MACE-MPA-0 (machine-learned potential) run on TiCrCSi in R3m, -3% uniaxial strain along [0001] finished: volume = 11.7 Å³/atom
MACE-MPA-0 (machine-learned potential) run on hafnium zirconium oxide (Hf2Zr3O10) in R-3m, No. 166, at 2 GPa finished: volume = 11.1 Å³/atom
PET-MAD-S 1.6 (machine-learned potential) run on sodium (Na) in P63/mmc, No. 194 finished: volume = 37.8 Å³/atom [measured: volume = 37.81 Å³/atom (5 K, diffraction)]
PET-MAD-S 1.6 (machine-learned potential) run on C5Ge2Si5 in Pmm2, No. 25 finished: volume = 12.2 Å³/atom
DFT-PBE run on alpha-cesium lead iodide finished: volume = 52.6 Å³/atom [measured: CsPbI3 (Pnma): volume = 47.46 Å³/atom (295 K, diffraction)]
PBE+D3(BJ) run on ramsdellite MnO2 in Pnma (remark: not the ground state) finished: volume = 10.1 Å³/atom [measured: volume = 9.96 Å³/atom (diffraction)]
DFT-PBE run on Ag2InSn in P-6m2, -0.75% uniaxial strain along [0001] finished: volume = 22.2 Å³/atom
DFT-PBEsol run on orthorhombic barium titanate, +3% uniaxial strain along [010] finished: volume = 13.2 Å³/atom [measured: unstrained BaTiO3 (Amm2): volume = 12.87 Å³/atom (diffraction)]
PBE+D3(BJ) run on platinum telluride (PtTe) in R-3m, No. 166, +1% uniaxial strain along [1-100] finished: volume = 22.4 Å³/atom [measured: unstrained PtTe (R-3m): volume = 22.65 Å³/atom (diffraction)]
PET-OMat-S (machine-learned potential) run on KC in I41/acd finished: volume = 26.9 Å³/atom [measured: volume = 26.00 Å³/atom (diffraction)]
DFT (LDA) run on barium tin hafnium oxide (BaSnHf2O6) in P4/mmm, No. 123 finished: volume = 13.7 Å³/atom
DFT-PBEsol run on CoNi4Si10 in I4/mmm, -0.5% biaxial strain in the (001) plane finished: volume = 12.9 Å³/atom